crystal, space group, case, experiment, functional, electron affinity [eV]
chalcopyrite cadmium germanium arsenide, -, "(110) surface, 16.8 Å thick layer", -, PBE, 4.35
PbGeBr2I2, P2/m, "sheet, 1 layer", -, LDA, 4.38
ordered InP₀.₂As₀.₈, I-4m2, "(100) surface, 6.4 Å thick layer", -, r2SCAN, 4.42
Cd2SSe, R-3m, "(11-20) surface, 7.9 Å film", -, r2SCAN, 4.80
rock salt lead sulfide, Fm-3m, "(001) surface, 11.7 Å thick layer", PbS (Fm-3m): electron affinity = 4.6 eV (300 K), PBE, 3.00
α-cristobalite silica, P4₁2₁2, "(001) surface, 7.1 Å thick layer", "SiO2 (amorphous): electron affinity = 0.9 eV (300 K, approximate)", HSE06, 4.20
anti-PbCl2-type cesium selenide, -, "(001) surface, 21.4 Å thick layer", -, LDA, 1.56
lautite (CuAsS), -, "(100) surface, 11.4 Å thick layer", -, PBE, 4.17
ordered InP₀.₅As₀.₅, P3m1, "(11-20) surface, 4.2 Å thick layer", -, LDA, 3.78
epsilon-indium monoselenide, P-6m2, "sheet, thickness 1 layer", "InSe (layered, R3m): electron affinity = 4.45 eV (few layers)", LDA, 4.68
chalcopyrite zinc silicon phosphide, I-42d, "(110) surface, 9.5 Å thick layer", -, r2SCAN, 4.61
CdI2, R3m, "sheet, 3 layers", -, LDA, 4.34